DFT results

Within DFT-LDA, a molybdenum atom occupying a silicon lattice site (Mo_{Si}) in eulytite (bismuth orthosilicate) (1 in every 6 substituted) is found to have a calculated widest gap near the Fermi level of 2.686 eV and a calculated gap between filled and empty levels of 0.628 eV. Measurements on undoped Bi4Si3O12 (I-43d) find an optical gap of 4.35 eV (single crystal, transmission cut-off wavelength).

Within HSE06 hybrid DFT, a tungsten atom occupying a molybdenum lattice site (W_{Mo}) in monoclinic Hg2Mo2O7 (space group P2/c, #13) (1 in every 8 substituted) is found to have a calculated widest gap near the Fermi level of 3.127 eV and a calculated gap between filled and empty levels of 3.127 eV.

Within HISS, tetragonal AgZn2AlS4 (space group I-42m, #121) is found to have a calculated widest gap near the Fermi level of 3.642 eV and a calculated gap between filled and empty levels of 3.642 eV.

An arsenic atom occupying a sulfur lattice site (As_{S}) (next to 1 Ga and 2 In) in monoclinic InGaS2Se (space group Cm, #8) (1 in every 12 substituted) was studied in PBEsol+D3(BJ), where its calculated widest gap near the Fermi level equals 0.604 eV and its calculated gap between filled and empty levels equals 0.000 eV.

A chromium atom occupying a silicon lattice site (Cr_{Si}) in orthorhombic dimagnesium silicate (space group Cmc2_1, #36) (1 in every 6 substituted) was studied in HISS, where its calculated widest gap near the Fermi level equals 3.598 eV, its calculated gap between filled and empty levels equals 3.598 eV, its net spin moment of the cell equals 2 μB and its largest spin moment on one atom equals 1.742 μB. Experimentally, undoped Mg2SiO4 (forsterite, Pnma) has a band gap of 8.8 eV (298 K, approximate value).

An iron atom occupying a palladium lattice site (Fe_{Pd}) in orthorhombic KNaPdSe2 (space group Cmc2_1, #36) (1 in every 6 substituted) was studied in HSE06 hybrid DFT, where its calculated widest gap near the Fermi level equals 1.546 eV, its calculated gap between filled and empty levels equals 1.546 eV, its net spin moment of the cell equals 4 μB and its largest spin moment on one atom equals 3.536 μB.

Within LAK, a neutral vacancy on the tin sublattice (V_{Sn}) in orthorhombic SrSnS2 (space group Pmn2_1, #31) (32 atoms per supercell) is found to have a calculated widest gap near the Fermi level of 0.440 eV and a calculated gap between filled and empty levels of 0.440 eV.

An antimony atom occupying a tellurium lattice site (Sb_{Te}) (next to 1 Be) in monoclinic BeCd4Te5 (space group Cm, #8) (1 in every 15 substituted) was studied in HSE06 hybrid DFT, where its calculated widest gap near the Fermi level equals 1.498 eV and its calculated gap between filled and empty levels equals 0.000 eV.

tetragonal BaO2 (space group I4/mmm) was studied in optB88-vdW, where its calculated widest gap near the Fermi level equals 2.312 eV and its calculated gap between filled and empty levels equals 2.312 eV.

rhombohedral ordered Ga0.625Al0.375N (space group R3m, #160) was studied in HSE06 hybrid DFT, where its calculated widest gap near the Fermi level equals 3.474 eV and its calculated gap between filled and empty levels equals 3.474 eV.

A hydrogen atom occupying an oxygen lattice site (H_{O}) in α-silver gallate (1 in every 14 substituted) was studied in HLE16, where its calculated widest gap near the Fermi level equals 2.200 eV and its calculated gap between filled and empty levels equals 0.000 eV. In the lab, undoped AgGaO2 (R-3m) shows an optical gap of 2.4 eV (powder, optical onset).

Within B3LYP, monoclinic NiS6F2 (space group C2/m, #12) is found to have a calculated widest gap near the Fermi level of 2.914 eV and a calculated gap between filled and empty levels of 2.914 eV.

Within DFT-LDA, tetragonal magnesium germanium diphosphide (space group I-42d, #122) is found to have a calculated widest gap near the Fermi level of 1.327 eV and a calculated gap between filled and empty levels of 1.327 eV. As measured, MgGeP2 (sphalerite, F-43m) has a band gap of 2.0 eV.

Within HSE06 hybrid DFT, a neutral vacancy on the selenium sublattice (V_{Se}) (next to 3 Ca, 2 Ge and 1 Sn) in monoclinic Ca2SnGeSe4 (space group P2/m, #10) (32 atoms per supercell) is found to have a calculated widest gap near the Fermi level of 1.121 eV and a calculated gap between filled and empty levels of 1.121 eV.

Within evGW0@PBEsol, monoclinic Cd5S2SeTe2 (space group Cm, #8) is found to have a calculated widest gap near the Fermi level of 0.932 eV and a calculated gap between filled and empty levels of 0.932 eV.

Within CAM-B3LYP, an indium atom occupying a silicon lattice site (In_{Si}) in orthorhombic Mg2GeSiN4 (space group Pmn2_1, #31) (1 in every 4 substituted) (remark: doubtful) is found to have a calculated widest gap near the Fermi level of 4.027 eV and a calculated gap between filled and empty levels of 4.027 eV.

famatinite-type In0.25Ga0.75P (space group I-42m, #121) was studied in DD-RSH-CAM, where its calculated widest gap near the Fermi level equals 2.204 eV and its calculated gap between filled and empty levels equals 2.204 eV.

A scandium atom occupying an indium lattice site (Sc_{In}) (site 1 of 2) in monoclinic In2GaAl5N8 (space group Cm, #8) (1 in every 4 substituted) was studied in DFT (PBEsol), where its calculated widest gap near the Fermi level equals 2.283 eV and its calculated gap between filled and empty levels equals 2.283 eV.

A magnesium atom occupying a scandium lattice site (Mg_{Sc}) in orthorhombic ScGaAlN3 (space group Cmc2_1, #36) (1 in every 4 substituted) was studied in HSE06 hybrid DFT, where its calculated widest gap near the Fermi level equals 3.044 eV, its calculated gap between filled and empty levels equals 0.863 eV, its net spin moment of the cell equals 1 μB and its largest spin moment on one atom equals 0.603 μB.

A neutral vacancy on the sulfur sublattice (V_{S}) (site 6 of 7) in rhombohedral Be3CdZn3S7 (space group R3m, #160) (42 atoms per supercell) was studied in DFT (PBEsol), where its calculated widest gap near the Fermi level equals 1.905 eV and its calculated gap between filled and empty levels equals 1.905 eV.

Within HSE06 hybrid DFT, In5AlAsSb5 (space group Cm) is found to have a calculated widest gap near the Fermi level of 0.424 eV and a calculated gap between filled and empty levels of 0.424 eV.

Within HSE06 hybrid DFT, cubic barium metastannate is found to have a calculated widest gap near the Fermi level of 2.510 eV and a calculated gap between filled and empty levels of 2.510 eV. Measurements on it find a band gap of 3.1 eV (perovskite).

Within DFT-LDA, LiNbO3-type MgTiO3 (space group R3c) is found to have a calculated widest gap near the Fermi level of 3.450 eV and a calculated gap between filled and empty levels of 3.450 eV. When MgTiO3 (geikielite, R-3) is measured, the band gap is 3.7 eV.

A rhenium atom occupying a tantalum lattice site (Re_{Ta}) in wolframite-type gallium orthotantalate (1 in every 4 substituted) was studied in vdW-DF2 (remark: doubtful), where its calculated widest gap near the Fermi level equals 1.860 eV. In the lab, undoped GaTaO4 (P2/c) shows a band gap of 4.61 eV (powder, diffuse reflectance).

Within PBEsol+D3(BJ), SiC2N4 (space group Pn-3m) is found to have a calculated widest gap near the Fermi level of 4.235 eV and a calculated gap between filled and empty levels of 4.235 eV.

Within MS2, CsH2AsO4 (space group Fdd2) is found to have a calculated widest gap near the Fermi level of 4.660 eV and a calculated gap between filled and empty levels of 4.660 eV.

A lithium atom occupying a nickel lattice site (Li_{Ni}) in monoclinic nickel tungsten oxide (space group P2/c, #13) (1 in every 4 substituted) was studied in r2SCAN meta-GGA (remark: not the ground state), where its calculated widest gap near the Fermi level equals 1.665 eV and its calculated gap between filled and empty levels equals 0.000 eV. As measured, undoped NiWO4 (wolframite, P2/c) has a band gap of 2.97 eV.

Within HSE06 hybrid DFT, orthorhombic ordered GaAs0.625Sb0.375 (space group Pmm2, #25) is found to have a calculated widest gap near the Fermi level of 0.671 eV and a calculated gap between filled and empty levels of 0.671 eV.

A neutral vacancy on the tellurium sublattice (V_{Te}) (site 3 of 6) in monoclinic Mg2Cd5STe6 (space group Cm, #8) (28 atoms per supercell) was studied in r2SCAN meta-GGA, where its calculated widest gap near the Fermi level equals 1.339 eV and its calculated gap between filled and empty levels equals 1.339 eV.

A zinc atom occupying a gallium lattice site (Zn_{Ga}) (site 2 of 2) in tetragonal Ga3BP4 (space group P-4m2, #115) (1 in every 12 substituted) was studied in HSE06 hybrid DFT, where its calculated widest gap near the Fermi level equals 1.162 eV and its calculated gap between filled and empty levels equals 0.000 eV.

Within r2SCAN meta-GGA, a bismuth atom occupying a sulfur lattice site (Bi_{S}) in B3 beryllium monosulfide (1 in every 27 substituted) is found to have a calculated widest gap near the Fermi level of 1.753 eV and a calculated gap between filled and empty levels of 0.000 eV. Experimentally, undoped BeS (F-43m) has a band gap of 5.5 eV.

cubic diindium trioxide was studied in HSE06 hybrid DFT, where its calculated widest gap near the Fermi level equals 2.597 eV and its calculated gap between filled and empty levels equals 2.597 eV. Experimentally, In2O3 (Ia-3) has a band gap of 2.93 eV (single crystal, photoelectron spectroscopy).